{"compound": "PtSnS2Se", "space_group": "C2/m", "method": "DD-RSH-CAM", "calculated band gap [eV]": 1.9}
{"compound": "BaRhAl6", "space_group": "P4/mmm", "method": "PBEsol", "N(E) within ~0.2 eV of EF [states/eV per atom]": 0.373, "Voigt–Reuss–Hill shear modulus [GPa]": 46.71, "modulus of elasticity (Hill average) [GPa]": 116.7, "elastic modulus C11 [GPa]": 141.7, "elastic modulus C12 [GPa]": 40.70, "elastic modulus C13 [GPa]": 48.20}
{"compound": "LaAuSb2", "space_group": "P4/nmm", "lab value": "volume = 25.66 Å³/atom (diffraction)", "method": "r2SCAN", "volume [Å³/atom]": 27}
{"compound": "NaNbTe2", "space_group": "P-6m2", "method": "r2SCAN", "volume [Å³/atom]": 26}